crystal, space group, case, theory, remark, result, expt.
CaCuP, P63/mmc, "copper-site magnesium (Mg_Cu), 1 out of 8", LDA, -, DOS within ~0.4 eV of E_F 0.316 states/eV per atom, -
Ti3Pt3GeSi2, P-62m, -, PBE, -, average volume per atom 15 A^3/atom, -
marcasite-type chromium diantimonide, -, "antimony-site selenium (Se_Sb), 1 out of 16", LDA, not the ground state, DOS within ~0.4 eV of E_F 0.454 states/eV per atom; spin polarization near the Fermi level -5.12 %; total magnetic moment per cell 22.51 μB; highest spin moment of any atom 3.338 μB, -
YNiPt4, Cmmm, -, PET-OMat-S (machine-learned potential), -, K_0 176 GPa, -
rock-salt YSb, Fm-3m, -, PET-OMAD-S (machine-learned potential), -, average volume per atom 29 A^3/atom, volume = 29.28 Å³/atom (diffraction)
In3GaN4, Pm, -, PBE, -, average volume per atom 15 A^3/atom, -
ω-Zr, P6/mmm, "(0001) surface, 11.4 Å film", r2SCAN, -, DOS within ~0.2 eV of E_F 1.003 states/eV per atom, -
TiSnS3Se, P3m1, "neutral sulfur-site vacancy (V_S) (site 1 of 3), +1.6% biaxial (0001) strain, 24-atom supercell, elemental reference states", MACE-MPA-0+D3(BJ) (machine-learned potential), "doubtful: the cells may differ in a second way, such as a distortion that only some of them made, so their differences needn't come from the stated change", E_f 1.9 eV, -